{"compound": "monoclinic Pt3Ni3GeSi5", "space_group": "Pm, no. 6", "system": "+1.2% shear strain between [010] and [001]", "method": "DFT-PBEsol", "energy relative to the unstrained cell [meV/atom]": 0.592, "shear stress [GPa]": 1.226}
{"compound": "tetragonal Hf2SnSiO8", "space_group": "I-4m2, no. 119", "system": "+3% biaxial strain in the (001) plane", "method": "DFT-PBE", "lowest optical phonon at the zone centre (negative if imaginary) [cm⁻¹]": 69.14, "mean electronic relative permittivity": 4.311, "long-wavelength refractive index (mean over directions)": 2.076, "birefringence (extraordinary less ordinary index)": 0.153}
{"compound": "rhombohedral Pb4S2SeTe", "space_group": "R3m, no. 160", "system": "-2% biaxial strain in the (0001) plane", "method": "MACE-MPA-0 (machine-learned potential)", "volume [Å³/atom]": 29}
{"compound": "BN", "system": "2D slab", "method": "DFT (LDA)", "remark": "without LO-TO splitting", "highest zone-center phonon frequency [cm-1]": 1396}
{"compound": "monoclinic ZrSi5C2Ge4", "space_group": "Pm, no. 6", "method": "PET-MAD-S 1.6 (machine-learned potential)", "formation energy [eV/atom]": 0.1}
{"compound": "trigonal CuZn2O3", "space_group": "P3m1, no. 156", "method": "DFT (LDA)", "density of states within about 0.2 eV of the Fermi level [states/eV per atom]": 0.478}
{"compound": "WTeO6", "space_group": "P4/mmm", "method": "DFT (LDA)", "remark": "doubtful: it includes the strain energy of another functional's geometry", "formation energy [eV/atom]": -1.7}
{"compound": "cubic TiNb3Li4", "space_group": "Im-3m, no. 229", "method": "DFT (LDA)", "density of states within about 0.2 eV of the Fermi level [states/eV per atom]": 0.531}
{"compound": "tetragonal Zn5S2Se2Te", "space_group": "I-4m2, no. 119", "system": "+3% uniaxial strain along [001], other dimensions held", "method": "DFT-PBEsol", "calculated band gap [eV]": 0.9}
{"compound": "tetragonal Ti8Mn2NiCu", "space_group": "P4/mmm, no. 123", "method": "DFT-PBE", "net magnetic moment [μB/atom]": 0.0}
{"compound": "ZrHf3S8", "system": "2D slab", "method": "DFT-PBE", "mean distance to the nearest neighbour [Å]": 2.557, "height between the outermost atoms [Å]": 2.904, "lattice constant a [Å]": 3.660, "lattice constant b [Å]": 12.67, "mean distance from the Hf site to its 6 nearest neighbours [Å]": 2.558}
{"compound": "trigonal In3PAs2", "space_group": "P3m1, no. 156", "method": "r2SCAN+rVV10", "volume [Å³/atom]": 27}
{"compound": "tetragonal LaNi2Si2", "space_group": "I4/mmm, no. 139", "expt.": "a = 4.112, c = 9.712 Å (polycrystal, Guinier powder X-ray diffraction)", "method": "DFT-PBE", "density [g/cm³]": 6.314, "mean distance to the nearest neighbour [Å]": 2.518, "lattice constant a [Å]": 4.124, "lattice constant c [Å]": 9.661, "mean distance from the Si site to its 5 nearest neighbours [Å]": 2.395}
{"compound": "trigonal MgSiN2", "space_group": "P3m1, no. 156", "expt.": "MgSiN2 (Pna21): smallest direct gap = 6.35 eV (film, optical transmittance)", "method": "DFT-PBEsol", "calculated smallest direct gap [eV]": 1.484}
{"compound": "monoclinic LiZr2S4", "space_group": "C2/m, no. 12", "system": "-1.2% biaxial strain in the (100) plane", "method": "DFT-r2SCAN", "density of states within about 0.2 eV of the Fermi level [states/eV per atom]": 0.317, "energy relative to the unstrained cell [meV/atom]": 3.283, "mean in-plane stress, positive in tension [GPa]": -2.099}
{"compound": "Te2MoO9", "space_group": "Cmmm", "method": "SevenNet-l3i5 (machine-learned potential)", "remark": "without LO-TO splitting", "highest zone-center phonon frequency [cm-1]": 874}
{"compound": "trigonal In3GaTe4", "space_group": "P3m1, no. 156", "method": "PBE+D3(BJ)", "formation energy [eV/atom]": -0.3}
{"compound": "monoclinic W4S7Te", "space_group": "Cm, no. 8", "system": "-0.8% uniaxial strain along [100]", "method": "vdW-DF2", "hole mass (harmonic mean over directions) [m_e]": 0.777}
{"compound": "tetragonal LuSi2NbO8", "space_group": "I-4m2, no. 119", "method": "DFT-r2SCAN", "remark": "doubtful: it includes the strain energy of another functional's geometry", "formation energy [eV/atom]": -3.2}
{"compound": "ZrTi3Te4P2", "system": "2D slab, +1.5% biaxial strain in its plane", "method": "DFT-PBEsol", "mean distance to the nearest neighbour [Å]": 2.609, "height between the outermost atoms [Å]": 6.339, "shortest distance from Ti to its first shell of neighbours [Å]": 2.455, "longest distance from Ti to its first shell of neighbours [Å]": 2.813}
{"compound": "Sn", "space_group": "I4/mmm", "expt.": "Sn (beta-Sn, body-centred tetragonal, I41/amd): highest zone-centre phonon = 125.1 cm⁻¹ (300 K, Raman scattering)", "method": "GFN1-xTB (tight binding)", "remark": "without LO-TO splitting", "highest zone-center phonon frequency [cm-1]": 230}
{"compound": "cubic RbCaHfNbO6", "space_group": "F-43m, no. 216", "method": "DFT-PBEsol", "mean electron effective mass [m_e]": 0.49}
{"compound": "cubic Ti4CN3", "space_group": "Pm-3m, no. 221", "system": "-0.5% uniaxial strain along [110]", "method": "DFT-PBEsol", "volume [Å³/atom]": 9}
{"compound": "TiWS2Te2", "space_group": "P3m1", "method": "r2SCAN+D3(BJ)", "density of states within about 0.2 eV of the Fermi level [states/eV per atom]": 0.289}
{"compound": "hexagonal Li2CS3", "space_group": "P63/mcm, no. 193", "method": "MACE-MPA-0 (machine-learned potential)", "remark": "without LO-TO splitting", "highest zone-center phonon frequency [cm-1]": 840}
{"compound": "In5GaSe6", "system": "2D slab, +1.2% biaxial strain in its plane", "method": "HSE06@PBE", "electron affinity [eV]": 4.4}
{"compound": "ZnSiN2", "space_group": "R3m", "system": "-1.2% biaxial strain in the (0001) plane", "method": "DFT-PBEsol", "strain normal to the (0001) plane [%]": 0.627}
{"compound": "rhombohedral K4HgAs2", "space_group": "R-3m, no. 166", "method": "PBE+D3", "lowest optical phonon at the zone centre (negative if imaginary) [cm⁻¹]": 30.73}
{"compound": "orthorhombic MgCd2Zn2Te5", "space_group": "Imm2, no. 44", "method": "DFT-PBEsol", "lattice constant a [Å]": 4.447, "lattice constant b [Å]": 4.453, "lattice constant c [Å]": 31.76, "density [g/cm³]": 5.375, "mean distance to the nearest neighbour [Å]": 2.705, "shortest distance from Mg to its first shell of neighbours [Å]": 2.768}
{"compound": "CaH2GeO4", "space_group": "I-42d", "method": "DFT-PBEsol", "volume [Å³/atom]": 10}
{"compound": "VWCr2N2", "space_group": "P4mm", "method": "DFT-PBEsol", "remark": "doubtful", "density of states within about 0.2 eV of the Fermi level [states/eV per atom]": 0.473}
{"compound": "rhodochrosite (MnCO3)", "system": "+0.5% uniaxial strain along [11-20]", "expt.": "unstrained MnCO3 (calcite, R-3c): ordered moment = 5 μB (for Mn)", "method": "PBE+U", "largest spin moment on one atom [μB]": 4.665}